Computed values

With GGA-PBEsol, we obtain for MgFeF4 (space group Cmmm) (-1.5% uniaxial strain along [001]) (remark: without LO-TO splitting) a highest optical phonon frequency at Γ of 512 1/cm.

Calculations on sphalerite-type cadmium(II) telluride (+1.5% biaxial strain in the (001) plane, other dimensions held) with Stillinger-Weber (force field) (remark: without LO-TO splitting) yield a highest optical phonon frequency at Γ of 166 1/cm. As measured, unstrained CdTe (F-43m) has a highest zone-centre phonon of 141 cm⁻¹ (Raman scattering).